DFT results

compound & symmetry & system & functional & computed smallest direct gap [eV] & observed \\
\hline
rutile-type silicon dioxide (101) surface & - & 9.0 Å film & HSE06@PBE & 5.765 & bulk SiO2 (P42/mnm): optical gap = 8.75 eV (single crystal, 290 K, optical absorption threshold) \\
trigonal Ga₃P₂As (11-20) surface & P3m1 & 5.8 Å film & HSE06@PBE & 1.212 & - \\
orthorhombic bismuth(III) selenide & - & - & r2SCAN+D3(BJ) & 1.296 & Bi2Se3 (R-3m): band gap = 0.3 eV (298 K) \\
orthorhombic SnGeSe₂ & Pmc2₁ & - & HSE06@PBE & 1.389 & - \\